At the r2SCAN+U level, Lu2O3 (R-3c) (no spin) shows an average volume per atom of 14 Å³ per atom. As measured, Lu2O3 (I213) has a volume of 14.02 Å³/atom (diffraction).